Computed values

DFT (r2SCAN) run on intermetallic Pd2Cu2Ag3 (Cm, No. 8) finished: volume = 15.0 Å³/atom
hybrid DFT (HSE06) run on barium osmium fluoride BaOsF6 (R-3m, No. 166), Sr atom occupying a Ba lattice site (Sr_Ba), 1/4 substitution (remark: doubtful) finished: calculated widest band gap in the vicinity of the Fermi level = 2.180 eV
BEEF-vdW run on intermetallic Fe2Pt2Ni5, (100) thin film, ~12 Å thick, indexed on the ordered crystal's axes finished: electron work function = 5.14 eV
DFT (LDA) run on intermetallic ScRu4Sn6 (I-42m, No. 121) (remark: doubtful: it includes the strain energy of another functional's geometry) finished: formation enthalpy = -0.20 eV atom⁻¹
DFT-PBEsol run on titanium silicide TiSi2 (C2/c, No. 15), Nb atom occupying a Ti lattice site (Nb_Ti), 1/10 substitution finished: density of states within about 0.4 eV of the Fermi energy = 0.309 states/eV per atom
hybrid DFT (HSE06) run on BaMnFeP2 (I-4m2), (100) surface, 3.8 Å film finished: magnetization M = 1.40 Bohr magnetons per atom
PET-OMat-S (machine-learned potential) run on intermetallic HfAuCuZn (F-43m, No. 216) finished: formation enthalpy = -0.32 eV atom⁻¹
PET-OMat-S (machine-learned potential) run on KUF6 (R-3), (11-20) surface, 3.8 Å film finished: surface energy = 0.07 J/m2
OFR2 run on La3PSe2 (Immm, No. 71) (remark: doubtful: it includes the strain energy of another functional's geometry) finished: formation enthalpy = -2.07 eV atom⁻¹
DFT-PBEsol run on intermetallic ZrFeZn4 (F-43m, No. 216) finished: density of states within about 0.4 eV of the Fermi energy = 0.248 states/eV per atom
r2SCAN+D3(BJ) run on copper mercury tin sulfide Cu2HgSnS4 (Fmm2, No. 42) finished: calculated bandgap energy = 0.00 eV [expt.: Cu2HgSnS4 (I-42m): band gap 0.83 eV (powder, UV/Vis/NIR diffuse reflectance)]
r2SCAN+SOC run on magnesium hafnium antimonide MgHfSb (P4/nmm, No. 129), (001) surface, 22.0 Å thick finished: electron work function = 3.81 eV
rVV10 run on magnesium vanadium iodide Mg2VI6 (P-31m, No. 162) (remark: doubtful) finished: hole effective mass (harmonic mean over directions) = 2.107 m_e
r2SCAN+D3(BJ)-ATM run on Al2O4Zn spinel (Fd-3m, No. 227), Ti atom occupying a Zn lattice site (Ti_Zn), 1/8 substitution finished: net μ_spin per cell = 2 μ_B, highest spin moment of any atom = 1.406 μ_B
HSE12 run on CaB2C2 (I4/mcm), (100) surface, 5.3 Å film finished: ionisation energy = 5.27 eV
hybrid DFT (HSE06) run on intermetallic La3Pd (Cmcm, No. 63) finished: density of states within about 0.4 eV of the Fermi energy = 1.081 states/eV per atom
DFT (r2SCAN) run on intermetallic WAl12 (Im-3, No. 204), Pb atom occupying a W lattice site (Pb_W), 1/4 substitution finished: density of states within about 0.4 eV of the Fermi energy = 0.292 states/eV per atom
DFT (r2SCAN) run on wolframite-type MgMoO4 (P2/c), (010) surface, 5.7 Å film finished: electron affinity = 3.82 eV
r2SCAN+D3(BJ) run on vanadium telluride VTe4 (P4/nbm, No. 125), nanosheet, 1-layer slab finished: cleaving energy = 0.36 J/m2
DFT (r2SCAN) run on intermetallic LaTi2Ga4, (100) thin film, ~14 Å thick, indexed on the ordered crystal's axes finished: density of states within about 0.2 eV of the Fermi energy = 0.935 states/eV per atom
r2SCAN+rVV10 run on MnPbTeO6 (P312), (11-20) surface, 10.2 Å film (remark: not the ground state) finished: magnetization M = 0.33 Bohr magnetons per atom
r2SCAN+rVV10 run on Mo3S4Te4W (P-6m2, No. 187), Br atom occupying a S lattice site (Br_S) (next to 3 Mo), 1/16 substitution finished: calculated HOMO-LUMO gap = 0.000 eV
EAM (force field) run on intermetallic Ti2Co3Al (Cmmm, No. 65), (100) surface, 6.2 Å thick finished: surface energy = 1.56 J/m2
optB86b-vdW run on calcium iron carbide CaFeC (P4/nmm, No. 129) (remark: doubtful: it includes the strain energy of another functional's geometry) finished: formation enthalpy = -0.19 eV atom⁻¹
DFT (r2SCAN) run on cesium manganese hydride Cs3MnH5 (I4/mcm, No. 140), Rb atom occupying a Cs lattice site (Rb_Cs) (8-fold site), 1/12 substitution finished: substitutional energy = 0.07 eV
MACE-MPA-0 (machine-learned potential) run on barium tin phosphide Ba4SnP (P4/mmm, No. 123), (101) surface, 4.6 Å thick finished: surface energy = 0.22 J/m2
DFT (r2SCAN) run on Br2CuLi4N (Immm, No. 71) (remark: doubtful) finished: hole effective mass (harmonic mean over directions) = 1.092 m_e
DFT-PBEsol run on intermetallic Pt4Ni4Ga (I4/mmm, No. 139), (100) surface, 7.8 Å thick finished: calculated bandgap energy = 0.00 eV
DFT (r2SCAN) run on intermetallic Y3Pd4Ga4 (C2/m, No. 12), Cd atom occupying a Ga lattice site (Cd_Ga), 1/12 substitution finished: a-axis lattice constant = 8.240 Å, unit-cell edge length b = 14.18 Å, lattice parameter c = 4.170 Å, average nearest-neighbor distance at the 10-coordinate dopant site = 2.930 Å, per-atom volume change ΔV/V0 = 1.070 %
vdW-DF-C09 run on AsGaInSb (P3m1, No. 156), Ti atom occupying a Ga lattice site (Ti_Ga), 1/9 substitution (remark: doubtful: the moment doesn't fit the electron count, so bands are partly filled on this k-mesh) finished: net μ_spin per cell = 0.750 μ_B, highest spin moment of any atom = 0.735 μ_B
DFT (LDA) run on GeSe (R-3m, No. 166), nanosheet, 4 layers thick finished: cleaving energy = 0.18 J/m2
DFT-PBEsol run on intermetallic La2PdGa10, (101) thin film, ~13 Å thick, indexed on the ordered crystal's axes finished: density of states within about 0.2 eV of the Fermi energy = 0.336 states/eV per atom